Computed values

DFT-PBEsol run on Br5ClCs2Ge (I4mm) finished: theoretical minimum direct band gap = 0.855 eV
DFT (LDA) run on AsO6Ru2Sc (C2/m) (remark: doubtful: it includes the strain energy of another functional's geometry) finished: formation enthalpy = -1.41 eV/atom
DFT-r2SCAN run on O12Sc6W (R-3), under uniaxial strain of -2% in the [1-100] direction finished: mean atomic volume = 11.3 A^3/atom; vs measured: unstrained O12Sc6W (R-3): volume 11.66 Å³/atom (diffraction)
DFT-PBEsol run on Rb2PdO2 (Immm) (remark: without LO-TO splitting) finished: maximum zone-center phonon frequency (no LO-TO splitting) = 502 cm^-1
rVV10 run on C12H32N2Se9 (C2) finished: mean atomic volume = 12.8 A^3/atom
DFT-HSE06 run on CuLi7 (Fmmm), lattice parameters set to Au7Cu values finished: mean density of states in a window of roughly ±0.2 eV centred on E_F = 0.389 states/eV per atom
BEEF-vdW run on CoRhScSi2 (F222) finished: mean density of states in a window of roughly ±0.4 eV centred on E_F = 0.521 states/eV per atom
HSE12s run on Cu3Au-type Pt3Sn, under uniaxial strain of +2% in the [111] direction finished: mean atomic volume = 16.2 A^3/atom; vs measured: unstrained Pt3Sn (Pm-3m): volume 16.00 Å³/atom (diffraction)
TASK run on Hf2S4Se2Sn (P3m1), +1.5% (0001) biaxial strain finished: median optical transition energy = 6.122 eV
DFT-HSE06 run on La2NiO12Sr2W2 (R-3m), at 5 GPa finished: maximum atom-resolved spin moment = 1.695 Bohr magnetons; vs measured: La2NiO12Sr2W2 (R-3) at ambient pressure: ordered moment 1.84 μB (for Ni, 1.7 K, neutron powder diffraction)
HSEsol run on Cr2Ta5V (I4/mmm), +4.5% equibiaxial strain in (110), other strain components zero finished: strain energy E_s = 84.41 meV atom⁻¹, average in-plane normal stress (+ tensile, − compressive) = 18.10 GPa
rVV10 run on BrCN (Pmmn), +0.8% (010) biaxial strain finished: strain energy E_s = 0.382 meV atom⁻¹, average in-plane normal stress (+ tensile, − compressive) = 0.347 GPa
PET-OMAD-S (machine-learned potential) run on Ge2HfTaW2 (P4mm) finished: lowest ω_opt(Γ) (< 0 if imaginary) = 69.97 cm^-1
r2SCAN-L run on Al4CaPt6Sr (P6/mmm) finished: formation enthalpy = -1.04 eV/atom
DFT-PBEsol run on Sr2Au6In (Fm-3m) (remark: doubtful) finished: mean density of states in a window of roughly ±0.2 eV centred on E_F = 0.251 states/eV per atom
HSE12s run on CoCu3Pt2 (Pmmm) finished: theoretical VBM–CBM gap = 0.00 eV